DFT results

LDA gives Co2Fe2Pd (I4mm) an atomic volume of 11 A^3/atom.
SevenNet-l3i5 (machine-learned potential) predicts that MnP-type NiSi (Pnma) (+2.4% biaxial strain in the (001) plane) has an atomic volume of 12 A^3/atom. In the lab, unstrained NiSi (Pnma) shows a volume of 12.10 Å³/atom (diffraction).
MACE-MPA-0 (machine-learned potential) gives CuRu4Ta2Ti3 (P4mm) an atomic volume of 15 A^3/atom.
LDA gives AlBi2Cl2Pd3 (I-4m2) an atomic volume of 21 A^3/atom.